DFT results

trigonal CaMgS$_{2}$ (P3m1) was studied in r2SCAN+rVV10, where its compression modulus equals 55 GPa.

Within r²SCAN, tetragonal HfNi$_{3}$ (I4/mmm) is found to have a compression modulus of 197 GPa.

tetragonal CoCuN$_{32}$Ni$_{14}$Th$_{16}$ (I4) was studied in r²SCAN, where its compression modulus equals 186 GPa.

Within r2SCAN+rVV10, CdSiAs2 (P-4m2) is found to have a compression modulus of 69 GPa.

Within r²SCAN, triclinic As$_{3}$Ga$_{3}$HgSe$_{2}$Zn (P1) is found to have a compression modulus of 64 GPa.

Within r²SCAN, cubic BaBi$_{12}$Ir$_{4}$ (Im-3) is found to have a compression modulus of 82 GPa.

ThMo2O8 (P212121) was studied in r²SCAN, where its compression modulus equals 41 GPa.

Within r²SCAN, orthorhombic Co$_{5}$Fe$_{3}$ (Cmmm) is found to have a compression modulus of 199 GPa.

monoclinic As$_{2}$Na$_{3}$O$_{14}$Sb$_{3}$ (P2$_{1}$/c) was studied in r²SCAN, where its compression modulus equals 94 GPa.

monoclinic K$_{4}$S$_{21}$Sc$_{14}$ (C2/m) was studied in r²SCAN, where its compression modulus equals 47 GPa.

Within r2SCAN+rVV10, rhombohedral AgCl$_{2}$CuPt$_{2}$Sb$_{4}$Sr$_{5}$ (R3m) is found to have a compression modulus of 54 GPa.

Within r2SCAN+U, CaV2O6 (C2/m) is found to have a compression modulus of 34 GPa. Experiment gives CaV2O6 (C2/m) a bulk modulus of 49.1 GPa (powder, high-pressure synchrotron X-ray diffraction).

orthorhombic Ca$_{3}$Ge$_{3}$Zn$_{2}$ (Cmcm) was studied in r²SCAN, where its compression modulus equals 58 GPa.

orthorhombic BeGe$_{5}$Sb$_{2}$Ti$_{4}$ (Amm2) was studied in r²SCAN, where its compression modulus equals 112 GPa.

Within r²SCAN, Hf2WC3 (C2/m) is found to have a compression modulus of 289 GPa.

Within r²SCAN, tetragonal Au$_{2}$InTh$_{2}$ (P4/mbm) is found to have a compression modulus of 103 GPa.

Within r²SCAN, orthorhombic CaGa$_{3}$NiY (Pmmn) is found to have a compression modulus of 68 GPa.

FeCoSi2 (Fm-3m) was studied in r²SCAN, where its compression modulus equals 247 GPa.

Within r²SCAN, rhombohedral Ca$_{3}$HSi$_{8}$ (R-3m) is found to have a compression modulus of 70 GPa.

CuNb2O6 (Immm) was studied in r²SCAN, where its compression modulus equals 194 GPa.

Within r²SCAN, rhombohedral Al$_{3}$CuHfSc (R3m) is found to have a compression modulus of 115 GPa.

Within PBEsol, Y2ScSi2 (P4/mbm) is found to have a compression modulus of 89 GPa.

Within r2SCAN+U, hexagonal Ba$_{2}$NiO$_{5}$Zn (P-62m) is found to have a compression modulus of 90 GPa.

CoPt2Sn3 (P63/mmc) was studied in r²SCAN, where its compression modulus equals 127 GPa.